Simulation summary

With HSE06+D3, we obtain for C2H8ClNOGe [P-1, No. 2] (at 4.5 GPa) a calculated direct gap Eg,dir of 5.661 eV. Calculations on Hf4Nb4Mo [I4/mmm, No. 139] (-1.2% uniaxial strain along [100]) with PET-OMAD-S (machine-learned potential) yield a strain energy per atom of 0.788 meV/atom and an applied uniaxial stress (σ > 0 for tension) of -1.052 GPa. Calculations on Pt4Cu3AgBi8 [P-3m1, No. 164] with r2SCAN meta-GGA yield a volume per atom of 22.9 Å3/atom. As measured, unstrained CuAlO2 (delafossite 3R, R-3m) has a hole mass of 0.6 m_e (single crystal, in the basal plane, 300 K, ARPES). With HSE06 hybrid DFT, we obtain for 2H-copper aluminum dioxide [P63/mmc, No. 194] (+0.5% biaxial strain in the (10-10) plane) (remark: doubtful) an orientationally averaged effective hole mass (harmonic average) of 3.277 m_e. With r2SCAN meta-GGA, we obtain for CrTi5ZrN7 [R3m, No. 160] a N(E) within ~0.4 eV of EF of 0.357 states/eV per atom, an electron spin polarization in an energy window around EF of -6.17 % and a largest on-site spin moment of 2.497 μ_B. With DFT (PBEsol), we obtain for MgZnPb4Sn2Se4S4 [Pm, No. 6] (at 8 GPa) a volume per atom of 21.7 Å3/atom. Calculations on KLaTi2O6 [Amm2, No. 38] with HSE06 hybrid DFT yield a calculated energy band gap of 3.29 eV. With DFT (PBEsol), we obtain for KBaAs [F-43m, No. 216] an electron effective mass of 0.23 m_e. Calculations on Mg2MoSe5 [Cmcm, No. 63] (at 15 GPa) with r2SCAN meta-GGA yield a N(E) within ~0.4 eV of EF of 0.453 states/eV per atom. With PBEsol+DMFT, we obtain for ScMn2 [Fd-3m, No. 227] (on the lattice of HoMn2) a maximum dynamically screened moment of a d shell in the paramagnetic state of 1.000 μ_B, a largest instantaneous d-shell magnetic moment of 2.344 μ_B and an effective mass enhancement of 2.117. Calculations on Ca3In3Sn2VO14 [P321, No. 150] with optPBE-vdW yield a strong-absorption onset (α = 10 μm⁻¹) of 1.893 eV, a power reflection coefficient at 589 nm of 18.69 %, a n(589 nm) of 2.406, a n(193 nm) of 1.837 and a k (193 nm) of 0.646. With r2SCAN meta-GGA, we obtain for NaAg2AlH6 [Fm-3m, No. 225] a calculated energy band gap of 0.93 eV. With HSE06 hybrid DFT, we obtain for Co2RuSi2 [R3m, No. 160] (on the lattice of Co2NiSi2) a magnetic moment per atom of 0.39 μB per atom. Calculations on Pd5InSb [P4/mmm, No. 123] with DFT-LDA (remark: doubtful: it includes the strain energy of another functional's geometry) yield a heat of formation of -0.46 eV/atom. With MGGAC, we obtain for CsScMnI6 [P312, No. 149] (-3% biaxial strain in the (0001) plane) a largest on-site spin moment of 4.493 μ_B. Calculations on krypton (Kr) [P63/mmc, No. 194] with r2SCAN+D3(BJ) yield a Hill shear modulus of 1.90 GPa, a Young's modulus (Voigt–Reuss–Hill average) of 4.75 GPa, a structural energy difference ΔE relative to the fcc phase of 0.00 meV/atom and a ν (Hill average) of 0.249. With r2SCAN+rVV10, we obtain for MgAlInHfO6 [R3, No. 146] (remark: doubtful) an orientationally averaged effective hole mass (harmonic average) of 3.044 m_e. Calculations on Ca2Cd3Cu2 [C2/m, No. 12] with DFT (PBEsol) yield a volume per atom of 21.0 Å3/atom. With PET-OMat-S (machine-learned potential), we obtain for Pt2ZnGe2 [P-3m1, No. 164] a Hill shear modulus of 27.83 GPa, a Young's modulus (Voigt–Reuss–Hill average) of 77.65 GPa, a C11 of 147.8 GPa, a C12 of 100.3 GPa, a C13 of 112.2 GPa and a C33 of 176.9 GPa. Calculations on Cd6SnSSe6 [R3m] with DFT (PBEsol) yield a N(E) within ~0.4 eV of EF of 0.122 states/eV per atom, a Hill shear modulus of 30.87 GPa, a Young's modulus (Voigt–Reuss–Hill average) of 80.79 GPa, a C11 of 109.5 GPa, a C12 of 49.20 GPa and a C13 of 52.34 GPa. Calculations on AlCoF6 [R-3, No. 148] with HSE06 hybrid DFT yield a magnetic moment per atom of 0.50 μB per atom. Calculations on β-diplutonium trioxide (+2.4% uniaxial strain along [11-20]) with r2SCAN meta-GGA yield a magnetic moment per atom of 2.00 μB per atom. With GLLB-SC, we obtain for Na2Ta2Se3S [P3m1, No. 156] (+2% biaxial strain in the (0001) plane, other dimensions held) an orientationally averaged effective hole mass (harmonic average) of 0.791 m_e. Calculations on SrTaH7 [P21/m, No. 11] with r2SCAN meta-GGA (remark: doubtful) yield an orientationally averaged effective hole mass (harmonic average) of 1.326 m_e.